When CoPtCu6 (P-6m2) (+1.5% biaxial strain in the (0001) plane) is calculated with DFT (LDA), the magnetic moment is 0.19 Bohr magnetons per atom.

When calcite-type VBO3 (R-3c) (-0.5% biaxial strain in the (0001) plane) is calculated with revPBE, the magnetic moment is 0.40 Bohr magnetons per atom. Experimentally, unstrained VBO3 (R-3c) has a saturation moment per atom of 0.362 μB (single crystal, static magnetisation).

We ran DFT-PBE on KLaFeTaO6 (F-43m) and found that its magnetic moment is 0.10 Bohr magnetons per atom.

When TiNbCo4Al2 (R-3m) is calculated with DFT-r2SCAN, the magnetic moment is 0.38 Bohr magnetons per atom.

We ran DFT (LDA) on Fe2Co3Ag3 (P4mm) (+1.5% uniaxial strain along [001], other dimensions held) and found that its magnetic moment is 1.23 Bohr magnetons per atom.

We ran DFT-PBE on Fe4Ni2C (Fd-3m) and found that its magnetic moment is 1.47 Bohr magnetons per atom.

When Mn2Cu3 (C2/m) (+3% biaxial strain in the (001) plane) is calculated with DFT-PBEsol, the magnetic moment is 1.32 Bohr magnetons per atom.

When VOCl (Pmmn) (-2.4% biaxial strain in the (001) plane, other dimensions held) is calculated with DFT (LDA), the magnetic moment is 0.67 Bohr magnetons per atom.

When NaCrSe2 (R-3m) (+3% shear strain between [0001] and [1-100]) is calculated with PW91, the magnetic moment is 0.75 Bohr magnetons per atom. In the lab, unstrained NaCrSe2 (R-3m) shows a saturation moment per atom of 0.75 μB (single crystal, in a saturating field, 2 K, SQUID magnetometry).

When KCuCrN2 (P-4m2) (on the lattice of KCuWN2) is calculated with DFT-PBE, the magnetic moment is 0.40 Bohr magnetons per atom.

We ran optB88-vdW on CrSeTe (P3m1) (+1.5% shear strain between [0001] and [11-20]) and found that its magnetic moment is 0.80 Bohr magnetons per atom.

We ran DFT-PBE on CrSe (F-43m) and found that its magnetic moment is 2.00 Bohr magnetons per atom.